According to SevenNet-0 (machine-learned potential), In3Se3S in R-3m has a C44 of 6.87 GPa, a Poisson's ratio (Hill) of 0.415, a vL (polycrystal) of 3.394 km/s, a polycrystalline shear wave velocity of 1.291 km/s and a θD from the mean sound velocity of 144.0 K.

According to HSE06, ZrRuSi4C6 in No. 25 has a theoretical band gap of 0.00 eV.

According to GAM, TiMoCo6 in No. 123 (ordering with P4/mmm symmetry, 67% of pairs unlike) has a theoretical band gap of 0.00 eV.

At the r2SCAN+D3(BJ) level, Hf2SnSe4Te2 in C2/m shows an average DOS within approximately ±0.2 eV of the Fermi level of 0.190 states/eV per atom.

According to HSE06, Sr2YBiO2Te3 in No. 8 ((001)-plane biaxial strain: +2.4%) has a theoretical smallest direct gap of 2.569 eV, an E_strained − E_unstrained of 5.943 meV per atom and a mean in-plane stress σ∥ (positive = tensile) of 1.393 GPa.

At the SevenNet-0 (machine-learned potential) level, Co3Cu5 in No. 25 shows a lowest Γ-point phonon frequency excluding acoustic modes (imaginary reported as negative) of 56.67 cm⁻¹.

According to PET-MAD-S 1.6 (machine-learned potential), Nb6CuAsP in No. 174 ((0001)-plane biaxial strain: -1.2%) has an E_strained − E_unstrained of 4.780 meV per atom and a mean in-plane stress σ∥ (positive = tensile) of -3.921 GPa.

According to PBEsol, BTO in No. 38 (remark: doubtful) has a hole eff. mass (directional harmonic avg.) of 1.197 m_e.

According to MACE-MPA-0 (machine-learned potential), Au4Cu3Zn in No. 139 has a formation energy of -0.10 eV/atom.

At the GAM level, Ru6CoIr in No. 200 shows an average DOS within approximately ±0.2 eV of the Fermi level of 1.359 states/eV per atom, a near-EF spin polarization of -15.27 % and a maximum spin magnetic moment on a single atom of 1.813 Bohr magnetons.

According to LDA, ordered NiGe1.5Si0.5 in No. 39 (at a pressure of 6 GPa) has an average DOS within approximately ±0.4 eV of the Fermi level of 0.342 states/eV per atom.

According to HSE06, Mg2Y3 in No. 123 has an average DOS within approximately ±0.2 eV of the Fermi level of 0.809 states/eV per atom.

At the r2SCAN+D3(BJ) level, C14H8Se2 in No. 14 shows a lattice parameter a of 11.84 Å, a lattice parameter b of 6.011 Å, a cell length c of 8.152 Å, a volumetric mass density of 2.014 g/cc, a nearest-neighbor distance averaged over all atoms of 1.226 Å and a β angle of the conventional unit cell of 108.2 deg. Experiment gives C14H8Se2 (P21/c) a = 12.037, b = 6.025, c = 8.42 Å (on the paper's own axes).

According to PBEsol+D3, La2GaAl2Ge in No. 187 has an average DOS within approximately ±0.2 eV of the Fermi level of 0.444 states/eV per atom.

At the BEEF-vdW level, Ag9Al5In in No. 146 (remark: doubtful) shows an average DOS within approximately ±0.4 eV of the Fermi level of 0.266 states/eV per atom.

At the MS2 level, RbNa2Tl3I6 in No. 12 shows a hole eff. mass (directional harmonic avg.) of 0.861 m_e.

At the PBEsol+U level, ordered Zn0.5Hg0.5Se in No. 115 shows a volume per atom of 25.6 Å³/atom.

According to PBEsol, Ge2N2O in Imm2 (+2% biaxial strain in the (100) plane) has a CBM effective mass of 0.33 m_e.

According to HSE06, scheelite SrWO4 in I41/a (-3.6% biaxial strain in the (110) plane, other dimensions held) has a theoretical smallest direct gap of 6.018 eV and a mean in-plane stress σ∥ (positive = tensile) of -6.978 GPa.

According to MACE-MPA-0 (machine-learned potential), BaHfN2O8 in No. 147 has a formation energy of -1.46 eV/atom.

At the SCAN level, ordered Cd0.75Zn0.25Se in No. 160 shows a CBM effective mass of 0.09 m_e.

At the PBEsol level, NbAg3 in No. 221 shows a formation energy of 0.56 eV/atom.

At the PBEsol level, YAuO2 in P63/mmc (-1.5% uniaxial strain along [11-20]) shows a cell length c of 12.01 Å, a volumetric mass density of 8.225 g/cc, a nearest-neighbor distance averaged over all atoms of 2.069 Å, a shortest Y–neighbor distance in the first coordination shell of 2.255 Å, a maximum first-shell Y–neighbour separation r_max of 2.268 Å and a mean ε_trans of 0.377 %.

According to PBEsol, LaRuSi2 in Cmcm has an average DOS within approximately ±0.2 eV of the Fermi level of 0.474 states/eV per atom, a Hill shear modulus of 72.19 GPa, a VRH-averaged elastic modulus E of 181.3 GPa, a Poisson's ratio (Hill) of 0.256, a vL (polycrystal) of 5.778 km/s and a polycrystalline shear wave velocity of 3.312 km/s.